Ni₁₆Mg₉O₃₂ in R3 was studied in r2SCAN+U, where its density ρ equals 4.96 g/cm3 and its E_hull (compound itself excluded from the hull) equals 49 meV/atom.
FeMn₂B₄ in Immm was studied in DFT (r2SCAN), where its ΔH_f equals -0.3 eV/atom.
Within DFT (r2SCAN), chalcopyrite BeSiN2 in I-42d (temperature: 300, grain: 2) is found to have a lattice thermal conductivity along [001] at room temperature obtained by solving the BTE with r2SCAN force constants of 204.78 W/m-K.
Within DFT (r2SCAN), Ni₃CoH₆ in P1 is found to have a compression modulus of 99 GPa.
Within DFT (r2SCAN), ZnMgSi₂N₄ in P2₁ is found to have an ion-clamped dielectric constant (r²SCAN) of 4.44.
The (10-11) surface of AcBeSi in P63/mmc was studied in DFT (r2SCAN), where its work function equals 2.9 eV.
CdAl2SnSb4 in I-4 (temperature: 300) was studied in DFT (r2SCAN), where its max. principal κ_L (300 K, BTE, r2SCAN) equals 11.31 W/m-K, its r2SCAN-BTE orientationally averaged lattice thermal conductivity at room temperature in the isotopically pure limit equals 11.07 W/m-K, its τ_4ph⁻¹/τ_tot⁻¹ for heat-carrying modes (r2SCAN-BTE, T = 300 K) equals 13.5 %, its phonon mean free path at 50% cumulative lattice thermal conductivity at room temperature (BTE, r2SCAN) equals 407.8 nm, its phononic thermal conductivity κ_ph parallel to the crystallographic a axis at room temperature from the BTE at the r2SCAN level equals 11.31 W/m-K and its lattice thermal conductivity along the b axis at room temperature (BTE, r2SCAN) equals 11.31 W/m-K.
TiZnBi₂O₆ in R3 was studied in HSE06, of the electrons alone, at long wavelengths, where its optical anisotropy Δn equals 0.120 and its refr. index equals 2.323.
MoV₃NbTi in R3m (spin-orbit: if heavy) was studied in linear response in r2SCAN, where its r2SCAN e-ph coupling parameter λ (incl. SOC correction, if any) equals 0.71.
Within DFT (r2SCAN), SnTi₃Ba₂O₉ in Pmm2 is found to have a calculated electronic band gap of 1.5 eV.
Within HSE06+D3, Zn₂BaAs₂ in Pnma is found to have a calculated electronic band gap of 0.7 eV. Measurements on Zn2BaAs2 (tetragonal ThCr2Si2-type (beta), I4/mmm) find a band gap of 0.23 eV (ceramic, four-probe dc conductivity).
In₂CdSiO₆ in Cmc2₁ was studied in DFT (r2SCAN), where its compression modulus equals 149 GPa.